| Compound | Symmetry | System | Functional | Remark | Result | observed |
|---|---|---|---|---|---|---|
| orthorhombic In1 Pd2 Pt2 | Immm, No. 71 | - | rev-vdW-DF2 | - | calculated band-gap energy 0.00 eV | - |
| triclinic Nb3 O12 Ta3 Zr2 | P1, No. 1 | - | SevenNet-0 (machine-learned potential) | - | mean atomic volume 14.4 Å³ per atom | - |
| orthorhombic Hg3 Mg1 S2 Se2 | Fmm2, No. 42 | - | r2SCAN+D3(BJ) | - | mean atomic volume 26.4 Å³ per atom | - |
| tetragonal Al1 As1 In2 P2 | I-4m2, No. 119 | biaxially strained by +0.8% in the (001) plane | GFN1-xTB (tight binding) | without LO-TO splitting | maximum zone-center phonon frequency (no LO-TO splitting) 359 cm^-1 | - |
| rutile SnO2 | P42/mnm | +1.2% uniaxial strain along [100] | optB88-vdW | - | strain energy 0.622 meV atom⁻¹; axial stress under uniaxial loading (tensile positive) 1.286 GPa | - |
| rhombohedral C1 N1 V1 Zr1 | R3m, No. 160 | - | MS1 | - | average DOS within approximately ±0.2 eV of the Fermi level 0.424 states/eV per atom; Fermi-surface average of vF 4.265 10⁵ m/s | - |
| tetragonal SrWO4 | - | -1.5% uniaxial strain parallel to [110] | SOGGA | - | mean electronic dielectric constant ε∞ 3.587; directionally averaged long-wavelength refractive index 1.894 | unstrained SrWO4 (I41/a): refractive index 1.8618 (at 589 nm, in the basal plane) |
| rhombohedral Ba3 Lu4 O9 | R3, No. 146 | biaxially strained by +2.4% in the (10-10) plane | DFT-r2SCAN | - | mean atomic volume 16.7 Å³ per atom | unstrained Ba3 Lu4 O9 (R3): volume 16.24 Å³/atom (diffraction) |